Simulation summary

When alpha-gallium nitride (12 GPa) is calculated with AM05, the volume is 11 Å³ per atom. In experiments on GaN (P63mc) at ambient pressure, the volume is 11.52 Å³/atom (diffraction).
We ran DFT (PBEsol) on Cs2AgSbCl6 double perovskite [Fm-3m] (at 6 GPa) and found that its hole mass (harmonic mean over directions) is 0.288 m_e.
We ran GW (G0W0 from PBE) on AlSb [F-43m] and found that its calculated band gap is 1.7 eV. When AlSb (F-43m) is measured, the band gap is 1.6 eV (zincblende, 0 K).
We ran PET-OMAD-S (machine-learned potential) on B1 lead selenide and found that its volume is 28 Å³ per atom. When it is measured, the volume is 28.71 Å³/atom (diffraction).
When B2 ruthenium aluminide [Pm-3m] is calculated with DFT (PBEsol), the lattice constant a is 2.976 Å, the density is 8.068 g/cm³ and the mean distance to the nearest neighbour is 2.577 Å. Measurements on RuAl (Pm-3m) find a = 2.992 Å (diffraction) and a density of 7.95 g/cm³ (B2).
When rocksalt scandium monoselenide [Fm-3m] is calculated with MACE-MPA-0 (machine-learned potential), the bulk modulus is 72 GPa.
When B2 ZrRu [Pm-3m] is calculated with DFT (PBE), the volume is 17 Å³ per atom. In the lab, it shows a volume of 17.16 Å³/atom (diffraction).
When Sc2InN3 [I4/mmm] is calculated with PET-OMAD-S (machine-learned potential), the volume is 12 Å³ per atom.
When magnesium cyanamide (MgCN2) [R-3m] is calculated with PET-OMat-S (machine-learned potential), the mean lattice thermal conductivity at 300 K is 16.39 W/(m K), the lattice thermal conductivity across the c axis at 300 K is 15.07 W/(m K), the lattice thermal conductivity along the c axis at 300 K is 19.01 W/(m K) and the mean lattice thermal conductivity at 300 K with a single isotope of each element is 16.83 W/(m K).
We ran DFT (LDA) on ScAlN2 [R-3m] (on the lattice of InAlN2) and found that its calculated band gap is 0.8 eV.
We ran DFT (r2SCAN) on molybdenum phosphide (MoP) [P-6m2] (4 GPa) and found that its resistivity from phonons at 300 K (in the basal plane) is 11.76 μΩ cm, its resistivity from phonons at 300 K (along c) is 8.559 μΩ cm, its electron-phonon coupling constant λ is 0.274 and its electrons' mean free path at 300 K is 11.24 nm.
When Hf3ZrN4 [Pm-3m] (on the lattice of Hf3TiN4) is calculated with hybrid DFT (HSE06), the calculated band gap is 0.0 eV.
When TaNb [P4/nmm] (on the lattice of TaMo) is calculated with DFT (PBEsol), the calculated band gap is 0.0 eV.
We ran DFT (PBEsol) on Ti3CdC [Pm-3m] (remark: without LO-TO splitting) and found that its top optical phonon is 673 cm⁻¹.
When hawleyite (cadmium sulphide) (+2.25% (110) biaxial strain) is calculated with DFT (PBEsol), the bulk modulus is 55 GPa. Measurements on unstrained CdS (hexagonal, P63mc) find a bulk modulus of 59 GPa (polycrystal, 293 K).
When NiAg2Al [F-43m] is calculated with DFT (r2SCAN), the lowest optical phonon at the zone centre (negative if imaginary) is 135.6 cm⁻¹.